Simulation summary

Crystal, Symmetry, Case, experimental value, Method, Mean atomic volume [Å³ per atom]
V2AlC MAX phase, P63/mmc, -, -, r2SCAN, 11.8
HISe₂Y₂, Pmm2, -1.5% (010) biaxial strain, -, PBEsol, 22.7
cesium thallium trichloride, Fm-3m, +2% strain applied along the [110] axis, -, PET-OMAD-S (machine-learned potential), 33.7
ordered MoS₀.₇₅Se₀.₇₅Te₀.₅, Pm, -2% (001) biaxial strain, -, PBE+D3(BJ), 19.2
Co₄PdPt₅, P4/m, -, -, MACE-MPA-0 (machine-learned potential), 14.2
titanium orthosilicate, P-42₁m, -, -, MACE-MPA-0 (machine-learned potential), 9.2
KY2CuS4, Cmcm, +1% biaxial strain in the (001) plane, unstrained KY2CuS4 (Cmcm): volume = 22.50 Å³/atom (diffraction), PBEsol, 22.2
ordered Mg₀.₅Cd₀.₅Si₀.₅Ge₀.₅O₃, R3, -, -, r2SCAN, 9.4
Ca4PBiO, I4mm, -, -, optB88-vdW, 24.4
NbP, P-6m2, +1% biaxial strain in the (0001) plane, -, PBEsol, 15.8
CoFe₆, C2/m, +0.8% (001) biaxial strain, -, EAM (force field), 11.8
ordered Mg₀.₂₅Zn₀.₇₅O, P3m1, -3.6% (11-20) biaxial strain, -, MACE-MPA-0 (machine-learned potential), 12.0